Simulation summary

formula; symmetry; case; functional; remark; result; experiment
CdSiP2; I-42d; -; revTPSS; -; E_f -0.17 eV atom⁻¹; formation enthalpy = -108.8 kJ/mol
TiP-type MoC; -; -; HSE; -; "polycrystalline shear modulus G 144 GPa; orientation-averaged Young's modulus 384 GPa; Poisson's ratio (polycrystalline average) 0.330; elastic stiffness coefficient c11 590 GPa; elastic stiffness coefficient c12 176 GPa; elastic stiffness coefficient c13 339 GPa"; MoC (phase not stated): Poisson's ratio = 0.2038 (298 K, sample density 7.60 g/cm3, not fully dense)
orthorhombic Re2O7; #19; -; BLYP; it relaxed far from the starting structure; mean atomic volume 27.3 Å³ per atom; volume = 14.38 Å³/atom (diffraction)
tetragonal MoCdTeO6; #113; -; PBE+D3; D3 may have made this false; E_f -1.54 eV atom⁻¹; -
hcp Sc; #194; -; vdW-DF2; -; μ_spin(Sc) 0.00 μB; -
rhombohedral YCsTe3O8; #148; with r2SCAN cell and atomic positions; CAM-B3LYP; -; calculated minimum direct band gap 7.75 eV; -
CsCl-type RuHf; -; -; vdW-DF2; -; E_f -0.81 eV atom⁻¹; formation enthalpy = -184 kJ/mol (by calorimetry)
orthorhombic Fe4O5; #63; -; LAK; -; net spin moment 0.49 μB per atom; -
tetragonal ZnLa2BaO5; #140; -; r²SCANh; -; static dielectric constant ε0 29.6; static permittivity = 20.3 (polycrystal, microwave dielectric measurement)
monoclinic SrLiBO3; #14; -; r²SCANh; -; E_f -2.87 eV atom⁻¹; -
orthorhombic V4Ag11KO16; #61; -; r²SCAN+D3; -; calculated minimum direct band gap 1.09 eV; -
paraelectric SbSI; -; r2SCAN+rVV10 optimized structure; QSGW with the vertex; -; calculated band-gap energy 2.54 eV; optical gap = 1.95 eV (paraelectric, 300 K, optical absorption edge)
fcc PdH; -; -; HSE06+D3; -; "polycrystalline shear modulus G 56.9 GPa; orientation-averaged Young's modulus 157 GPa; Poisson's ratio (polycrystalline average) 0.379; elastic stiffness coefficient c11 260 GPa; elastic stiffness coefficient c12 193 GPa; elastic stiffness coefficient c13 193 GPa"; -
FeSi2; Cmce; -; vdW-DF-cx; -; calculated band-gap energy 0.73 eV; band gap = 0.87 eV (direct, optical absorption)
cubic Pd3Gd; #221; -; revPBE+D3; -; μ_spin(Gd) 6.93 μB; -
spinel Ti2LiO4; #227; -; rVV10; -; mean atomic volume 10.8 Å³ per atom; volume = 10.55 Å³/atom (diffraction)
α-CuN3; -; -; B3LYP; -; static dielectric constant ε0 3.3; static permittivity = 9.3
cubic perovskite TiEuO3; -; -; AM05; -; bulk modulus B 190 GPa; bulk modulus = 180.9 GPa (cubic perovskite, powder, 300 K, high-pressure x-ray diffraction)
L12 Pt3Cr; #221; -; LDA; -; mean atomic volume 14.1 Å³ per atom; volume = 14.52 Å³/atom (diffraction)
tetragonal CuBaSeF; #129; with r2SCAN cell and atomic positions; B3LYP; -; calculated band-gap energy 2.96 eV; band gap = 3.0 eV (298 K, bulk sample, undoped)
Fe2P-type Pt2Ge; -; -; PET-OMat (a learned potential that was trained on PBE), at its own relaxed structure and not DFT's; -; mean atomic volume 15.9 Å³ per atom; -
osbornite (TiN); -; -; LAK; without LO-TO splitting; ω_max(Γ) 523 1/cm; -
orthorhombic Rh2Si; #62; -; PET-MAD (a learned potential that was trained on r²SCAN), at its own relaxed structure and not DFT's; -; E_f -0.75 eV atom⁻¹; -
kamiokite (Mo3Fe2O8); -; -; r²SCAN; -; "μ_spin(Fe) 3.52 μB; μ_spin(Mo) 0.08 μB"; ordered moment = 4.61 μB (hexagonal polar, for Fe, 1.7 K, neutron powder diffraction)
HgTe; F-43m; -; rVV10; -; zone-centre transverse optical phonon frequency 99.6 1/cm; zone-centre TO phonon = 118 cm⁻¹ (300 K)
Cs2PdSe8; I41/acd; -; RPBE; -; "cell parameter a 15.965 Å; lattice constant c 14.385 Å"; -
chalcopyrite AlCuSe2; -; -; r²SCAN-L; -; calculated band-gap energy 1.25 eV; band gap = 2.71 eV (chalcopyrite)
TbN; Fm-3m; -; AM05; -; E_f -1.69 eV atom⁻¹; formation enthalpy = -332 kJ/mol (rock salt)
Y2Mo4O15; P21/c; -; vdW-DF2; -; E_f -2.79 eV atom⁻¹; -
ZrSe3; P21/m; -; r²SCAN+rVV10; -; atomisation energy per atom 4.76 eV atom⁻¹; -
rhombohedral KBO2; #167; -; r²SCAN+rVV10; -; "cell parameter a 12.722 Å; lattice constant c 7.080 Å"; a = 12.76, c = 7.34 Å (X-ray diffraction)
O'3-NiNaO2; -; -; HSE06+D3; -; calculated minimum direct band gap 2.67 eV; -